compound; symmetry; system; observed; theory; calculated direct gap E_g,dir [eV]
ZrPCl; No. 156; under biaxial strain of -2.4% in the (0001) plane; -; GW (G0W0 from PBE); 2.200
TiMgO₃; No. 161; same cell size and shape as MgHfO₃; unstrained TiMgO3 (geikielite, R-3): band gap 3.7 eV; LDA; 3.487
InAlPSb; R3m; -; -; r2SCAN0; 1.516
zinc-blende ZnSe; No. 216; under biaxial strain of -1.5% in the (001) plane; unstrained ZnSe (sphalerite, F-43m): band gap 2.58 eV (at Γ); LDA; 0.898
ordered In₀.₇₅Ga₀.₂₅As; No. 160; same cell size and shape as In₃GaP₄; unstrained In0.75Ga0.25As (alloy, F-43m): band gap 0.57 eV (12 K, band-to-band photoluminescence peak); HSE06+D3(BJ)-ATM; 0.891
Hf2ZrSiO8; Amm2; on the lattice of Hf2ZrTiO8; -; LDA; 3.263
Nb₂S₅; No. 5; -; -; HSE06; 1.419
ordered Sc₀.₅In₀.₅N; No. 123; -; -; GW (G0W0 from PBE); 1.762
In3GaTe2Se2; P3m1; -4.5% uniaxial strain along [1-100]; -; PBE+D3(BJ); 0.405
Pb4SSe3; Pmm2; -; -; vdW-DF2; 0.809
AsSbSTe₂; -; 2D sheet; -; LAK; 1.049
Sr3ZrTi2O9; P4/mmm; -; -; revPBE; 2.141
TaLiO₃; No. 63; -; TaLiO3 (R3c): smallest direct gap 4.9 eV (298 K); GW (G0W0 from PBE); 5.742
ordered In₀.₅Ga₀.₅N; No. 115; under biaxial strain of +0.5% in the (001) plane; In0.5Ga0.5N (alloy, wurtzite, P63mc): band gap 1.75 eV (film, 295 K, optical absorption); HSE06@PBE; 1.340
ordered Si₀.₂₅Ge₀.₇₅; No. 156; under biaxial strain of +1.5% in the (0001) plane; -; r2SCAN; 0.344
ordered Ge₂.₅Si₀.₅N₄; No. 166; -3.6% [1-100] uniaxial strain; -; rSCAN; 2.330
LuTlPI; R3m; -3.6% biaxial strain in the (0001) plane, other dimensions held; -; TASK; 3.293
GeSiN₂O; No. 9; +3% equibiaxial strain in (010), other strain components zero; -; PBEsol; 3.198
InAl5N6; P3m1; +5.4% shear strain between [1-100] and [11-20]; -; PBEsol; 1.270
Al₂Ga₂B₃As₇; No. 119; -; -; revTPSS; 0.630
ordered Ba₀.₅Sr₀.₅Hf₀.₅Ti₀.₅O₃; No. 47; -; -; LAK; 3.084
ordered ZnS₀.₅Se₀.₅; No. 156; -; -; HSE06; 2.623
Al4TeSe2S; P3m1; +0.75% biaxial strain in the (0001) plane; -; PBE0; 2.807
macedonite (TiPbO₃); -; -0.8% [110] uniaxial strain; -; HSEsol; 3.696